Computed values

| Crystal | Space group | Method | Result | experiment |
|---|---|---|---|---|
| RbCuPuS3 | Cmcm | r2SCAN+rVV10 shifted to the HSE06 gap | zero-frequency electronic refractive index 2.63; optical permittivity ε_opt 6.89; real part of the complex refractive index at 589 nm 3.19; birefringence in the long-wavelength limit 0.680; optical birefringence at 589 nm 1.301; direct optical absorption onset E_onset at 1 μm⁻¹ 1.71 eV | - |
| monoclinic BiAuOSe | #4 | r2SCAN shifted to the HSE06 gap | zero-frequency electronic refractive index 2.98; optical permittivity ε_opt 8.87; real part of the complex refractive index at 589 nm 3.50; birefringence in the long-wavelength limit 0.058; optical birefringence at 589 nm 0.260; direct optical absorption onset E_onset at 1 μm⁻¹ 1.99 eV | - |
| monoclinic ScPaTe4 (scandium protactinium telluride) | #12 | r2SCAN+rVV10 shifted to the HSE06 gap | zero-frequency electronic refractive index 3.08; optical permittivity ε_opt 9.51; real part of the complex refractive index at 589 nm 4.01; birefringence in the long-wavelength limit 0.438; optical birefringence at 589 nm 0.955; direct optical absorption onset E_onset at 1 μm⁻¹ 1.76 eV | - |
| monoclinic Rb2BaZn2S4 (rubidium barium zinc sulfide) | #12 | r2SCAN+rVV10 shifted to the HSE06 gap | zero-frequency electronic refractive index 2.04; optical permittivity ε_opt 4.16; real part of the complex refractive index at 589 nm 2.12; birefringence in the long-wavelength limit 0.052; optical birefringence at 589 nm 0.057; Abbe number Vd 17 | - |
| rhombohedral Rb4Dy3ScSe8 (rubidium dysprosium scandium selenide) | #166 | r2SCAN+rVV10 shifted to the HSE06 gap | zero-frequency electronic refractive index 2.30; optical permittivity ε_opt 5.31; real part of the complex refractive index at 589 nm 2.47; birefringence in the long-wavelength limit 0.119; optical birefringence at 589 nm 0.173; direct optical absorption onset E_onset at 1 μm⁻¹ 3.15 eV | - |
| tetragonal Li2MgCdBi2 intermetallic | #115 | r2SCAN+rVV10 shifted to the HSE06 gap | zero-frequency electronic refractive index 3.71; optical permittivity ε_opt 13.8; real part of the complex refractive index at 589 nm 4.05; birefringence in the long-wavelength limit 0.045; optical birefringence at 589 nm 0.048; direct optical absorption onset E_onset at 1 μm⁻¹ 0.50 eV | - |
| hexagonal Ba2(NO3)(OH)3 | #189 | r2SCAN shifted to the HSE06 gap | zero-frequency electronic refractive index 1.66; optical permittivity ε_opt 2.76; real part of the complex refractive index at 589 nm 1.68; birefringence in the long-wavelength limit 0.096; optical birefringence at 589 nm 0.103; Abbe number Vd 50 | size of the birefringence = 0.08 (at 589.6 nm, retardation in a polarizing microscope) |
| monoclinic LaAsP | #14 | r2SCAN shifted to the HSE06 gap | zero-frequency electronic refractive index 3.83; optical permittivity ε_opt 14.6; real part of the complex refractive index at 589 nm 4.18; birefringence in the long-wavelength limit 0.332; optical birefringence at 589 nm 0.695; direct optical absorption onset E_onset at 1 μm⁻¹ 1.27 eV | - |
| rhombohedral Cs2KAu3Bi2 intermetallic | #166 | r2SCAN+rVV10 shifted to the HSE06 gap | zero-frequency electronic refractive index 3.08; optical permittivity ε_opt 9.46; real part of the complex refractive index at 589 nm 4.55; birefringence in the long-wavelength limit 0.185; optical birefringence at 589 nm 0.029; direct optical absorption onset E_onset at 1 μm⁻¹ 1.86 eV | - |
| Cs2CrTiS4 | Fddd | r2SCAN+rVV10 shifted to the HSE06 gap | zero-frequency electronic refractive index 2.10; optical permittivity ε_opt 4.42; real part of the complex refractive index at 589 nm 2.16; birefringence in the long-wavelength limit 0.346; optical birefringence at 589 nm 0.428; direct optical absorption onset E_onset at 1 μm⁻¹ 1.74 eV | - |
| triclinic KMgH9C2O10 | #2 | r2SCAN shifted to the HSE06 gap | zero-frequency electronic refractive index 1.52; optical permittivity ε_opt 2.30; real part of the complex refractive index at 589 nm 1.53; birefringence in the long-wavelength limit 0.138; optical birefringence at 589 nm 0.144; Abbe number Vd 77 | refractive index = 1.43 (triclinic, at 589 nm, least principal value) |
| monoclinic Ga2SeS2 | #9 | r2SCAN shifted to the HSE06 gap | zero-frequency electronic refractive index 2.42; optical permittivity ε_opt 5.87; real part of the complex refractive index at 589 nm 2.56; birefringence in the long-wavelength limit 0.038; optical birefringence at 589 nm 0.043; direct optical absorption onset E_onset at 1 μm⁻¹ 2.86 eV | - |
| orthorhombic CuInS2 (copper indium sulfide) | #62 | r2SCAN shifted to the HSE06 gap | zero-frequency electronic refractive index 3.04; optical permittivity ε_opt 9.24; real part of the complex refractive index at 589 nm 3.65; birefringence in the long-wavelength limit 0.238; optical birefringence at 589 nm 0.619; direct optical absorption onset E_onset at 1 μm⁻¹ 1.43 eV | CuInS2 (I-42d): electronic permittivity = 6.3 (298 K, from refractive index squared), size of the birefringence = 0.0082 (ne < no); CuInS2 (chalcopyrite, I-42d): refractive index = 2.6 |
| trigonal Ca2TeBr2 | #164 | r2SCAN+rVV10 shifted to the HSE06 gap | zero-frequency electronic refractive index 2.04; optical permittivity ε_opt 4.16; real part of the complex refractive index at 589 nm 2.12; birefringence in the long-wavelength limit 0.038; optical birefringence at 589 nm 0.052; Abbe number Vd 17 | - |
| monoclinic NaCo2(SeO4)2(OH)·H2O | #8 | r2SCAN+U shifted to the HSE06 gap | zero-frequency electronic refractive index 1.76; optical permittivity ε_opt 3.09; real part of the complex refractive index at 589 nm 1.78; birefringence in the long-wavelength limit 0.055; optical birefringence at 589 nm 0.058; Abbe number Vd 43 | - |
| monoclinic CoTiV4O12 (cobalt titanium vanadium oxide) | #5 | r2SCAN+U shifted to the HSE06 gap | zero-frequency electronic refractive index 2.15; optical permittivity ε_opt 4.62; real part of the complex refractive index at 589 nm 2.26; birefringence in the long-wavelength limit 0.116; optical birefringence at 589 nm 0.145; direct optical absorption onset E_onset at 1 μm⁻¹ 2.68 eV | - |
| monoclinic CaNiSiO4·H2O | #9 | r2SCAN+U shifted to the HSE06 gap | zero-frequency electronic refractive index 1.69; optical permittivity ε_opt 2.85; real part of the complex refractive index at 589 nm 1.71; birefringence in the long-wavelength limit 0.009; optical birefringence at 589 nm 0.012; Abbe number Vd 46 | - |
| monoclinic V2Se3 (vanadium selenide) | #12 | r2SCAN+rVV10 shifted to the HSE06 gap | zero-frequency electronic refractive index 4.85; optical permittivity ε_opt 23.5; real part of the complex refractive index at 589 nm 3.47; birefringence in the long-wavelength limit 2.053; optical birefringence at 589 nm 0.356; direct optical absorption onset E_onset at 1 μm⁻¹ 0.38 eV | - |
| Sr2CrO4 | P21/m | r2SCAN+U shifted to the HSE06 gap | zero-frequency electronic refractive index 1.89; optical permittivity ε_opt 3.57; real part of the complex refractive index at 589 nm 1.93; birefringence in the long-wavelength limit 0.115; optical birefringence at 589 nm 0.137; Abbe number Vd 26 | - |
| triclinic C2H6N8O3 | #2 | r2SCAN+rVV10 shifted to the HSE06 gap | zero-frequency electronic refractive index 1.78; optical permittivity ε_opt 3.16; real part of the complex refractive index at 589 nm 1.86; birefringence in the long-wavelength limit 0.530; optical birefringence at 589 nm 0.655; Abbe number Vd 9.9 | - |
| tetragonal CaCuF4 (calcium copper fluoride) | #140 | r2SCAN shifted to the HSE06 gap | zero-frequency electronic refractive index 1.48; optical permittivity ε_opt 2.20; real part of the complex refractive index at 589 nm 1.49; birefringence in the long-wavelength limit 0.023; optical birefringence at 589 nm 0.026; Abbe number Vd 86 | - |
| CaCeF6 | Fm-3m | r2SCAN shifted to the HSE06 gap | zero-frequency electronic refractive index 1.41; optical permittivity ε_opt 1.98; real part of the complex refractive index at 589 nm 1.42; Abbe number Vd 44; direct optical absorption onset E_onset at 1 μm⁻¹ 5.74 eV; computed onset–gap separation (E_onset − E_gap) 0.20 eV | - |
| triclinic PdScF6 (palladium scandium fluoride) | #2 | r2SCAN shifted to the HSE06 gap | zero-frequency electronic refractive index 1.67; optical permittivity ε_opt 2.79; real part of the complex refractive index at 589 nm 1.71; birefringence in the long-wavelength limit 0.070; optical birefringence at 589 nm 0.077; Abbe number Vd 18 | - |
| monoclinic YScW2N6 (yttrium scandium tungsten nitride) | #15 | r2SCAN shifted to the HSE06 gap | zero-frequency electronic refractive index 2.56; optical permittivity ε_opt 6.56; real part of the complex refractive index at 589 nm 2.73; birefringence in the long-wavelength limit 0.099; optical birefringence at 589 nm 0.135; Abbe number Vd 11 | - |